Simulation summary

| formula | symmetry | system | theory | result | experiment |
|---|---|---|---|---|---|
| cubic Ba2NiO6Re | Fm-3m, no. 225 | - | r2SCAN | mean atomic volume 13.0 A^3/atom | - |
| LiFe6Ge6 | P6/mmm | - | r2SCAN | modulus of elasticity in shear 80 GPa; modulus of elasticity 199 GPa | - |
| monoclinic BaRh2Si9 | C2/c, no. 15 | (010) surface | r2SCAN | γ_surf 1.09 J m-2 | - |
| tetragonal Ta5W3 | P4/mmm, no. 123 | - | r2SCAN | theoretical energy gap 0.00 eV | - |
| Cu2ZnSiTe2Se2 | C2 | - | r2SCAN | a-axis lattice thermal conductivity at room temperature (r2SCAN, phonon BTE) 5.54 W/m-K; phonon thermal conductivity along b at room temperature from r²SCAN Boltzmann transport calculations 5.96 W/m-K; lattice thermal conductivity along the c axis at room temperature (BTE, r2SCAN) 6.04 W/m-K; phonon mean free path at 50% cumulative lattice thermal conductivity at room temperature (BTE, r2SCAN) 126.1 nm; average lattice thermal conductivity κL at room temperature without isotope scattering (Boltzmann transport equation, r2SCAN) 5.83 W/m-K; 4-phonon to total scattering rate ratio for heat-carrying modes (phonon BTE, r2SCAN, 300 K) 12.3 % | - |
| KAsO3 | P212121 | - | HSE06+D3 | highest zone-centre vibrational wavenumber from HSE06, excluding the LO shift 980 cm^-1; relative contribution of the most intense peak to the total infrared intensity at the HSE06 level 19 %; band strength A of the most intense infrared absorption with the HSE06 hybrid functional 377 km/mol per formula unit; summed intensity of all IR-active modes per unit volume with the HSE06 hybrid functional 23.13 km/mol per Å³; HSE06 frequency of the most intense IR mode 734 cm^-1 | - |
| sapphire (Al2O3) | - | - | r2SCAN | r2SCAN-BTE phonon thermal conductivity at room temperature, maximised over all directions 38.18 W/m-K | - |
| tetragonal Ca2Cu6P5 | I4/mmm, no. 139 | - | r2SCAN, from the Fermi surface | direction-averaged plasma frequency 3.04 eV | - |
| orthorhombic HoOsSc | Pnma, no. 62 | - | r2SCAN with the coupling to phonons | linear specific heat coefficient at the r2SCAN level 2.09 mJ/(mol K²) | - |
| cubic InRhSc4 | F-43m, no. 216 | - | r2SCAN | bandwidth of hyperbolic dispersion 0.00 eV; C*ab 5; CIELAB lightness 78; red–green coordinate a* -2; b* component in CIE L*a*b* color space 5; plasma energy (minimum over polarisation directions) 1.05 eV | - |
| orthorhombic As2CaRh | Pnma, no. 62 | - | r2SCAN | compression modulus 69 GPa | - |
| rhombohedral Ba2I2Te | R-3m, no. 166 | - | HSE06 with spin-orbit coupling | E_inv (HSE06, negative for inverted bands) 3.46 eV; bandgap calculated using HSE06 with SOC 3.04 eV; HSE06 topological band gap 0.00 eV | - |
| monoclinic CdTe3Zn2 | Cc, no. 9 | - | r2SCAN | mean atomic volume 30.6 A^3/atom | - |
| rhombohedral As2In2Sr | R-3m, no. 166 | - | r2SCAN | compression modulus 50 GPa | - |
| monoclinic Cd2CsI5 | P21/m, no. 11 | - | r2SCAN+rVV10 | total magnetic moment per atom 0.00 μB/atom | - |
| calcium ferrite-type In2O4Sr | - | - | r2SCAN | a-axis lattice thermal conductivity at room temperature (r2SCAN, phonon BTE) 5.64 W/m-K; phonon thermal conductivity along b at room temperature from r²SCAN Boltzmann transport calculations 10.52 W/m-K; lattice thermal conductivity along the c axis at room temperature (BTE, r2SCAN) 5.18 W/m-K; phonon mean free path at 50% cumulative lattice thermal conductivity at room temperature (BTE, r2SCAN) 34.2 nm; average lattice thermal conductivity κL at room temperature without isotope scattering (Boltzmann transport equation, r2SCAN) 7.15 W/m-K; 4-phonon to total scattering rate ratio for heat-carrying modes (phonon BTE, r2SCAN, 300 K) 4.4 % | - |
| monoclinic Cu2MgS3SiTe | Cm, no. 8 | - | r2SCAN | modulus of elasticity in shear 29 GPa; modulus of elasticity 76 GPa | - |
| hexagonal CInTi2 | P63/mmc, no. 194 | - | r2SCAN | ρ(300 K) 11.8 micro-ohm cm | resistivity = 20 μΩ cm (polycrystal, 295 K) |
| chalcopyrite MgSnAs2 | I-42d | - | HSE06 | HSE06 Fermi surface complexity factor for electrons 0.9; HSE06 electron effective mass along the lightest direction 0.10 mₑ; largest principal electron effective mass (HSE06) 0.10 mₑ; min[E_CB2(k) − E_CB1(k)] for k near the CBM (HSE06) 0.68 eV; assured electron complexity factor (HSE06) 0.9; assured electron density-of-states effective mass (HSE06) 0.10 mₑ | - |
| orthorhombic HfIr6Y5 | Cmmm, no. 65 | (100) surface | r2SCAN | γ_surf 1.55 J m-2 | - |
| tetragonal ordered BeTe0.5Se0.5 | I-42d, no. 122 | - | Boltzmann equation in r2SCAN | r2SCAN BTE coherent share of κ_lat at room temperature 0.00 %; anisotropy factor κ_lat(max)/κ_lat(min) at room temperature from the BTE with the r2SCAN meta-GGA 1.01; κ_lat along the lowest-conductivity axis (T = 300 K, BTE, r²SCAN) 42.04 W/m-K; mean relative spectral width of the phonon modes at room temperature from Boltzmann transport theory at the r²SCAN level 0.30 %; mean phonon thermal conductivity at room temperature calculated with the r2SCAN functional 42.2 W/m-K | - |
| orthorhombic AsRhTi | Pnma, no. 62 | (013) surface | PBEsol | workfunction 4.24 eV | - |
| cubic NiSc2 | Fd-3m, no. 227 | (210) surface, without spin polarization | r2SCAN+rVV10 | γ_surf 1.75 J m-2 | - |
| Ba3MnTa2O9 | P-3m1 | - | r2SCAN with independent particles and HSE06's gap, at 589 nm | birefringence Δn at 589 nm for a photon energy below the direct gap 0.014; n at 589 nm (for ħω < direct Eg) 2.07 | - |